Formula; Symmetry; Functional; Average volume per atom [Å3/atom]; lab value
cubic F3MgRb; -; PBE; 14; -
Cu4GeS8Zn2Zr; Amm2; PET-MAD-S 1.6 (machine-learned potential); 19; -
α-Ga2O3; R-3c; PBEsol; 10; Ga2O3 (C2/m): volume 10.44 Å³/atom (273 K, diffraction)
BaSSe; Cc; PBEsol; 30; -
MgAg2Cd; Fm-3m; MACE-MPA-0 (machine-learned potential); 19; volume 18.29 Å³/atom (diffraction)
CaLa3Sn2; P-3m1; PBE; 32; -
ordered Ta2.5Nb0.5S2O2; Pm; PBEsol; 16; -
HfZrC2; R-3m; PBEsol; 12; -
1T-tantalum disulphide; -; optB88-vdW; 19; TaS2 (Fmm2): volume 35.06 Å³/atom (diffraction)
vacancy-ordered double perovskite rubidium hexabromostannate(IV); Fm-3m; MACE-MPA-0 (machine-learned potential); 37; -
Lu2AlGaO6; Cm; MACE-MPA-0 (machine-learned potential); 12; -
CdNb3; Pm-3n; LDA; 17; -
α-Sn; Fd-3m; PET-OMAD-S (machine-learned potential); 35; volume 34.19 Å³/atom (diffraction)
ordered Si0.375Ge0.625; P-43m; LDA; 21; -
Pb6S3Se2Te; C2/m; PET-MAD-S 1.6 (machine-learned potential); 29; -
PdPtSi2; Pmc2_1; MACE-MPA-0 (machine-learned potential); 15; -
ordered In0.5Ga0.5P0.75As0.25; Amm2; WC; 23; -
LuN3Sc2; P-3m1; PBEsol; 12; -
ordered NiGe0.5Si0.5; P2_1/m; optB88-vdW; 13; -
Mg2ClBr3; P2/m; SevenNet-0+D3(BJ) (machine-learned potential); 26; -
AlCoCu; P3m1; MACE-MPA-0 (machine-learned potential); 12; -
ordered Cs1.5K4.5InAs3; Pm; PET-OMat-S (machine-learned potential); 37; -
MoW5; Cmmm; EAM (force field); 16; -
Au (gold); Fm-3m; EAM (force field); 17; volume 16.88 Å³/atom (293 K, diffraction)